First-principles data

## BN [Fmm2], neutral N vacancy, 24-atom cell, N-rich
rev-vdW-DF2 results
E_f: 7.89 eV

## GaIn2Se3, freestanding sheet
GGA-PBEsol results
EA: 3.94 eV

## TiHfN [Cmmm], (010) surface plane, film 3.7 angstroms in thickness
GGA-PBEsol results
density of states N(E) averaged over approximately EF ± 0.2 eV: 0.982 states/eV per atom

## HfWCN [P3m1], neutral C-on-N antisite, 36-atom cell
r²SCAN results
average outward breathing displacement of the defect's nearest neighbours: -0.004 Å
maximum displacement of a host atom from its unrelaxed position: 0.012 Å

## WIn2O6 [P4_2/mnm], (001) surface plane, film 19.3 angstroms in thickness
r²SCAN results
EA: 3.08 eV

## Pd3Ti2 [Cmcm], (001) surface plane, film 4.6 angstroms in thickness
GGA-PBEsol results
surface energy per unit area: 1.73 J m-2

## ordered InTe0.25Se0.5S0.25 [P3m1], neutral indium vacancy (V_In) (site 3 of 4), 32-atom supercell
PBE+D3(BJ) results
average outward breathing displacement of the defect's nearest neighbours: -0.723 Å
maximum displacement of a host atom from its unrelaxed position: 1.152 Å

## Ti8C5 [R-3m], neutral Ti vacancy (3-fold site), 26-atom cell
r²SCAN results
average outward breathing displacement of the defect's nearest neighbours: 0.086 Å
maximum displacement of a host atom from its unrelaxed position: 0.086 Å

## FeSe [P4/nmm], freestanding sheet, 2-layer
LDA results
remark: doubtful
electron work function: 4.59 eV
expt.: FeSe (P4/nmm): work function 5.05 eV (on the (001) face, by laser photoemission, on a cleaved crystal)

## AlScYLaO6 [R3], strontium atom occupying a lanthanum lattice site (Sr_La), sublattice concentration 1/4
GGA-PBEsol results
remark: doubtful: it includes the strain energy of another functional's geometry
substitutional energy: 3.41 eV

## alpha-MoO3 [Pnma], sheet, 1 layer
vdW-DF2 results
mh* (harmonic average over directions): 1.261 m₀

## In2Ga2Sr [Imm2], (010) surface plane, film 7.3 angstroms in thickness
GGA-PBE results
density of states N(E) averaged over approximately EF ± 0.2 eV: 0.578 states/eV per atom

## GeSi2N4 [P2_1/m], (010) surface plane, film 5.9 angstroms in thickness
HSE06@PBE results
theoretical band gap Eg: 2.96 eV

## Ga2NAs [P-4m2], neutral Ga-on-As antisite, 32-atom cell
WC results
remark: doubtful: the moment doesn't fit the electron count, so bands are partly filled on this k-mesh
net spin magnetic moment per cell: 0.728 Bohr magnetons
highest spin moment of any atom: 0.076 Bohr magnetons

## Zn2CdS3 [P3m1], neutral sulfur vacancy (V_S) (next to 3 Cd and 1 Zn), 24-atom supercell
GGA-PBE results
theoretical largest gap near EF: 1.559 eV
theoretical E_LUMO − E_HOMO: 1.559 eV

## rock-salt SnTe [Fm-3m]
GGA-PBE results
cell volume per atom: 33.0 Å³ per atom
expt.: volume 31.11 Å³/atom (diffraction)

## In3GaAl2P6 [P-4m2], neutral Al interstitial, 24-atom cell
GGA-PBE results
maximum displacement of a host atom from its unrelaxed position: 0.444 Å

## high-temperature clinoenstatite (MgSiO3) [C2/c]
PET-OMat-S (machine-learned potential) results
cell volume per atom: 11.2 Å³ per atom
expt.: MgSiO3 (Pbca): volume 10.43 Å³/atom (diffraction)

## Si8CGe7 [P1], neutral silicon vacancy (V_Si) (site 3 of 4), 32-atom cell, μi = μi(pure element)
GGA-PBEsol results
E_f: 2.56 eV

## Zr4V3TaC4N4 [P3m1]
GGA-PBEsol results
density of states N(E) averaged over approximately EF ± 0.4 eV: 0.658 states/eV per atom
spin polarization near EF: -0.96 %
highest spin moment of any atom: 0.191 Bohr magnetons
excess enthalpy over a mechanical mixture of P3m1 TaZrCN and P3m1 VZrCN: 6.218 meV/atom

## C54-TiSi2, (001) surface plane, film 8.6 angstroms in thickness
GGA-PBE results
electron work function: 3.68 eV
expt.: TiSi2 (Fddd): work function 4.1 eV

## Heusler GaPd2Li, (110) surface plane, film 8.4 angstroms in thickness
PET-MAD-S 1.6 (machine-learned potential) results
surface energy per unit area: 1.15 J m-2

## 3C-SiC, (110) surface plane, 15.4-Å-thick slab passivated with hydrogen
AM05 results
ionisation energy: 4.95 eV

## NbTiZr2Ba4O12 [I4/mmm]
PBEsol+U results
remark: doubtful
density of states N(E) averaged over approximately EF ± 0.4 eV: 0.176 states/eV per atom